Formula, Symmetry, Case, Method, Remark, Result, lab value
CoFe2Mn2(100) surface, "C2/m, No. 12", film 11.5 angstroms in thickness, RPBE, -, work function 3.5 eV, -
monoclinic Ga2O3(100) surface, -, film 17.9 angstroms in thickness, HSE06@PBE, -, calculated smallest direct gap 3.982 eV, "bulk Ga2O3 (β, C2/m): smallest direct gap 4.9 eV (ARPES)"
ordered W0.5Mo0.5Se0.5Te1.5, "P3m1, No. 156", "neutral Se-on-W antisite defect, 24-atom supercell, elemental reference states", PBE, doubtful: it includes the strain energy of another functional's geometry, defect formation energy 2.2 eV, -
AlMoB MAB phase(001) surface, -, film 6.2 angstroms in thickness, r²SCAN, -, work function 4.4 eV, -
MgCaSi, -, "(010) slab, around 9 Å in thickness", PBEsol, -, electron affinity 3.1 eV, -
ordered Hf0.5Zr0.5N(001) surface, "I41/amd, No. 141", film 6.8 angstroms in thickness, PBEsol, -, work function 2.3 eV, -
ordered GaSe0.75S0.25, "P3m1, No. 156", "neutral H interstitial defect, supercell of 32 atoms", PBE+D3, doubtful, calculated widest gap near the Fermi level 0.484 eV, -
BiSbSe3, -, "P substituting for Se (next to 3 Sb) in a sheet, 1 in 21", HSEsol, doubtful, electron affinity 5.8 eV, -
TaW3S7Se, P3m1, "neutral W vacancy (site 2 of 3), 36-atom cell, from the pure elements", optB88-vdW, doubtful: it includes the strain energy of another functional's geometry, defect formation energy 5.5 eV, -
orthorhombic InAgS2(010) surface, -, film 16.3 angstroms in thickness, PBEsol, -, surface energy 0.4 J/m², -
ordered AlP0.5As0.5(11-20) surface, "P3m1, No. 156", film 3.9 angstroms in thickness, r²SCAN, -, calculated smallest direct gap 2.597 eV, -
NiHf3Si4, "Pm, No. 6", -, PET-OMat-S (machine-learned potential), -, shear modulus (Hill average) 47.69 GPa; Young's modulus (Hill average) 125.6 GPa; highest zone-centre vibration of the computed cell 419.4 cm⁻¹; Poisson's ratio (Hill average) 0.317; longitudinal speed of sound in a polycrystal 4.442 km/s; transverse speed of sound in a polycrystal 2.300 km/s, -
ZnCo3Br8, -, sheet, r²SCAN, -, energy of formation -0.8 eV per atom, -
GeSiCSn, "P-4m2, No. 115", "neutral Sn-on-Si antisite defect, supercell of 32 atoms", PBE, doubtful, density of states within about 0.4 eV of the Fermi level 0.204 states/eV per atom, -
CaCdF4, Pmmn, -, PBE, -, volume 14 Å³ per atom, -
ordered Hf0.5Ti0.5O2, "P2/c, No. 13", -, RPBE, doubtful: it includes the strain energy of another functional's geometry, energy of formation -3.1 eV per atom, "HfTiO4 (orthorhombic alpha-PbO2 type, disordered, Pbcn): formation enthalpy -2034 kJ/mol (powder, 298 K, oxide-melt solution calorimetry with tabulated oxide enthalpies)"